Calculated properties

Calculations on Al4PtYGe2 (R-3m, no. 166) with r²SCAN yield a volume of 19 Å³/atom.
With r²SCAN, we obtain for Ba2Pd6InGa (R-3) a volume of 22 Å³/atom.
With r²SCAN, we obtain for Al3Tb (R-3m, no. 166) a volume of 19 Å³/atom.
Calculations on Al3Pd2Ti3 (Pmmm, no. 47) with r²SCAN yield a volume of 15 Å³/atom.
Calculations on Pt6Y2Ge (C2/m, no. 12) with r²SCAN yield a volume of 18 Å³/atom.
Calculations on Ga2PtPdCa (I-4m2, no. 119) with r²SCAN yield a volume of 19 Å³/atom.
With r2SCAN+rVV10, we obtain for RbMgPuBr6 (P-31c) a volume of 36 Å³/atom.
Calculations on AuMg2Sr (Cmcm, no. 63) with r²SCAN yield a volume of 26 Å³/atom.
With r2SCAN+rVV10, we obtain for BP4S3Br3 (P2_1/m, no. 11) a volume of 25 Å³/atom.
Calculations on YRu2GeP (I4mm) with r²SCAN yield a volume of 17 Å³/atom.
Calculations on K3GeO3(NH2) (P-1) with r²SCAN yield a volume of 15 Å³/atom.
With r²SCAN, we obtain for RhNb8Ta2 (C2/m, no. 12) a volume of 18 Å³/atom.
Calculations on AgBaSi2 (Cmcm, no. 63) with r²SCAN yield a volume of 23 Å³/atom.
With r2SCAN+rVV10, we obtain for In3Tl2CsI6 (C2/m, no. 12) a volume of 41 Å³/atom.
Calculations on Ga3W2Ta4C3 (C2/c, no. 15) with r²SCAN yield a volume of 14 Å³/atom.
With r²SCAN, we obtain for Y4CaS6 (Cmcm, no. 63) a volume of 23 Å³/atom.
With r²SCAN, we obtain for AlSc2Ge (P2_1/m, no. 11) a volume of 20 Å³/atom.
With r²SCAN, we obtain for Zr3CP (Cmcm, no. 63) a volume of 17 Å³/atom.
Calculations on Mn3O4 (Pbcm, no. 57) with r2SCAN+U yield a volume of 10 Å³/atom. When Mn3O4 (I41/amd) is measured, the volume is 11.21 Å³/atom (diffraction).
Calculations on C15 Al2Sr with r²SCAN yield a volume of 24 Å³/atom.
With r2SCAN+rVV10, we obtain for Sr2BaAsN (P4/mmm, no. 123) a volume of 28 Å³/atom.
With r2SCAN+rVV10, we obtain for CdTlKCl4 (P2_1/m, no. 11) a volume of 30 Å³/atom.
With r²SCAN, we obtain for TlKRb2F6 (P2_1/c, no. 14) a volume of 20 Å³/atom.
Calculations on Zn3Cu2Sr2 (C2/m, no. 12) with r²SCAN yield a volume of 21 Å³/atom.